Simulation summary

compound  symmetry  functional  compression modulus [GPa]  expt.
Heusler InCu2Ce  -  r2SCAN meta-GGA  80  bulk modulus 97 GPa (295 K, powder X-ray diffraction under pressure)
calcium palladium phosphide (Ca3Pd4P4)  Pmmm  r2SCAN meta-GGA  104  -
Sr2Ag4InGa3  P-4m2  r2SCAN meta-GGA  60  -
Y3As2Se  Immm  r2SCAN meta-GGA  83  -
Na2Mg2P3O9N  P213  r2SCAN meta-GGA  74  -
Gd5In3O  I4/mcm  r2SCAN meta-GGA  59  -
MoCuO4-III  -  r2SCAN meta-GGA  105  bulk modulus 67 GPa (α, second-order Birch-Murnaghan fit, B' fixed at 4, high-pressure powder XRD)
ScHf5Zr2 intermetallic  Fmm2  r2SCAN meta-GGA  99  -